With DFT-PBEsol, we obtain for RuCu4Al10 [I4/mmm, No. 139] a mean density of states in a window of roughly ±0.4 eV centred on E_F of 0.368 states/eV per atom.

With DFT-PBEsol, we obtain for a Vac_P^{0} center in ordered AlP0.5As0.5 [C2/m, No. 12] (periodic cell with 32 atoms) a mean density of states in a window of roughly ±0.4 eV centred on E_F of 0.172 states/eV per atom.

With hybrid DFT (HSE06), we obtain for an Ag_La^{0} center (14-fold site) in Mg5La6Ag [Cmmm, No. 65] (periodic cell with 36 atoms) a mean density of states in a window of roughly ±0.4 eV centred on E_F of 0.853 states/eV per atom.

Calculations on an Al_Si center (6-fold site) in TiCoSi4 [R-3m, No. 166] (1 out of 16) with DFT (LDA) yield a mean density of states in a window of roughly ±0.4 eV centred on E_F of 0.371 states/eV per atom.

Calculations on an Al_Si center (next to 3 Co, 5 Hf and 1 Si) in Hf3CoSi3 [C2/m, No. 12] (1 out of 18) with vdW-DF2 yield a mean density of states in a window of roughly ±0.4 eV centred on E_F of 0.522 states/eV per atom.

With MS-B86bl, we obtain for a neutral Si vacancy (site 5 of 5) in Ru8GeSi7 [P4/mmm] (32-atom cell) a mean density of states in a window of roughly ±0.4 eV centred on E_F of 0.264 states/eV per atom.

Experiment gives Mn3SnN (T1 tetragonal (c/a > 1)) an ordered moment of 3.5 μB (for Mn, Mn(III) site, approximate, preliminary data, neutron diffraction). Calculations on Mn3SnN [Pm-3m, No. 221] with DFT (LDA) yield a mean density of states in a window of roughly ±0.4 eV centred on E_F of 0.974 states/eV per atom, a spin polarization near E_F of -26.28 % and a largest local spin magnetic moment μ_spin of 0.760 μ_B.

With DFT (r2SCAN), we obtain for Hf3Zr2C4N [R-3m, No. 166] a mean density of states in a window of roughly ±0.4 eV centred on E_F of 0.151 states/eV per atom.

Calculations on Na substituting for Ti (site 2 of 2) in D024 TiPd3 [P63/mmc] (1 in 12) with r2SCAN+SOC (remark: doubtful: the average over energy may be far from the value at the Fermi level itself, and can even change the other way) yield a mean density of states in a window of roughly ±0.4 eV centred on E_F of 0.309 states/eV per atom.

Calculations on an In_Co^{0} center in Zr3Co2In3 [P31m, No. 157] (periodic cell with 24 atoms) with DFT-PBEsol yield a mean density of states in a window of roughly ±0.4 eV centred on E_F of 0.564 states/eV per atom.

Calculations on a Zr_Nb center in A15 triniobium tin (1 out of 24) with hybrid DFT (HSE06) (remark: doubtful: the cells may differ in a second way, such as a distortion that only some of them made, so their differences needn't come from the stated change) yield a mean density of states in a window of roughly ±0.4 eV centred on E_F of 0.877 states/eV per atom.

Calculations on Zr4Pd2Bi5Sb [Fmm2, No. 42] with DFT-PBEsol yield a mean density of states in a window of roughly ±0.4 eV centred on E_F of 0.596 states/eV per atom and a formation energy referenced to the P-4m2 phases of Zr2PdSb3 and Zr2PdBi3 of 11.45 meV/atom.

Calculations on Pd3NiSe4 [P42/m] with rVV10 (remark: doubtful: the average over energy may be far from the value at the Fermi level itself, and can even change the other way) yield a mean density of states in a window of roughly ±0.4 eV centred on E_F of 0.605 states/eV per atom.

With DFT-PBEsol, we obtain for a Mg_In center (site 3 of 3) in In3N2P [Cmc21, No. 36] (1 out of 12) a mean density of states in a window of roughly ±0.4 eV centred on E_F of 0.106 states/eV per atom.

Calculations on a neutral Pd-on-Y antisite in Y2PdGa [Fm-3m] (32-atom cell) with mBEEF yield a mean density of states in a window of roughly ±0.4 eV centred on E_F of 0.594 states/eV per atom.

Calculations on an As_Sn center in MgMnSn [P4/nmm, No. 129] (1 out of 8) with r2SCAN+rVV10 yield a mean density of states in a window of roughly ±0.4 eV centred on E_F of 0.438 states/eV per atom, a spin polarization near E_F of -32.96 %, a total spin moment m_s of the cell of 30.68 μ_B and a largest local spin magnetic moment μ_spin of 4.009 μ_B.

Calculations on Ag2Ti2HfS6 [P-31m] with DFT (LDA) yield a mean density of states in a window of roughly ±0.4 eV centred on E_F of 0.569 states/eV per atom.

Calculations on an Au_Cu center in Sc5Fe2Cu [Fmmm, No. 69] (1 out of 4) with hybrid DFT (HSE06) yield a mean density of states in a window of roughly ±0.4 eV centred on E_F of 0.624 states/eV per atom.

Experiment gives MnAlGe (P4/nmm) an ordered moment of 1.4 μB (powder, for Mn, neutron diffraction). Calculations on Cu2Sb-type manganese aluminum germanide with AM05 yield a mean density of states in a window of roughly ±0.4 eV centred on E_F of 0.527 states/eV per atom, a spin polarization near E_F of -14.89 % and a largest local spin magnetic moment μ_spin of 2.129 μ_B.

With MS1, we obtain for a La_Zr^{0} center in LaZr2CrN4 [P21/m, No. 11] (periodic cell with 32 atoms) a mean density of states in a window of roughly ±0.4 eV centred on E_F of 0.404 states/eV per atom, a spin polarization near E_F of -9.87 % and a total spin moment m_s of the cell of 7.29 μ_B.

With optB86b-vdW, we obtain for Ru substituting for In in rock-salt InSe [Fm-3m] (1 in 16) a mean density of states in a window of roughly ±0.4 eV centred on E_F of 0.397 states/eV per atom.

With r2SCAN+rVV10, we obtain for a neutral Co vacancy (6-fold site) in Zr4Co7Ge3Si3 [R3m] (34-atom cell) (remark: doubtful: the average over energy may be far from the value at the Fermi level itself, and can even change the other way) a mean density of states in a window of roughly ±0.4 eV centred on E_F of 0.469 states/eV per atom.

Calculations on AuSnSb2 [I-42d, No. 122] with mBEEF yield a mean density of states in a window of roughly ±0.4 eV centred on E_F of 0.441 states/eV per atom.

Calculations on Re substituting for W (next to 1 S and 5 Se) in TaW3S3Se5 [P1] (1 in 6) with MS-B86bl yield a mean density of states in a window of roughly ±0.4 eV centred on E_F of 0.280 states/eV per atom.

Calculations on a Se_i^{0} center in In3SbSe2 [I4/mmm, No. 139] (periodic cell with 30 atoms) with SOGGA yield a mean density of states in a window of roughly ±0.4 eV centred on E_F of 0.338 states/eV per atom.

With r2SCAN+SOC, we obtain for Zr6RuSi2 [P-62m, No. 189] a mean density of states in a window of roughly ±0.4 eV centred on E_F of 0.953 states/eV per atom.

Calculations on a Cd_Au center (6-fold site) in Ca2Au9Sn [C2/m, No. 12] (1 out of 27) with optB88-vdW (remark: doubtful: the cells may differ in a second way, such as a distortion that only some of them made, so their differences needn't come from the stated change) yield a mean density of states in a window of roughly ±0.4 eV centred on E_F of 0.352 states/eV per atom.

Calculations on Sn substituting for Fe in FeAl6 [Cmcm] (1 in 4) with DFT-PBEsol yield a mean density of states in a window of roughly ±0.4 eV centred on E_F of 0.439 states/eV per atom.

Calculations on a Vac_Sn^{0} center in Nb5MoSn2 [P-4m2, No. 115] (periodic cell with 32 atoms) with DFT (r2SCAN) yield a mean density of states in a window of roughly ±0.4 eV centred on E_F of 0.983 states/eV per atom.

With hybrid DFT (HSE06), we obtain for a Li_Nb center in A15 niobium-germanium (1 out of 24) a mean density of states in a window of roughly ±0.4 eV centred on E_F of 0.698 states/eV per atom.

With HISS, we obtain for P substituting for Ge (next to 4 Si) in Sn2Si5C4Ge3 [Cm] (16.7% P) a mean density of states in a window of roughly ±0.4 eV centred on E_F of 0.099 states/eV per atom.

Calculations on Y8CTe4Se3 [R-3m] with DFT-PBEsol yield a mean density of states in a window of roughly ±0.4 eV centred on E_F of 0.359 states/eV per atom.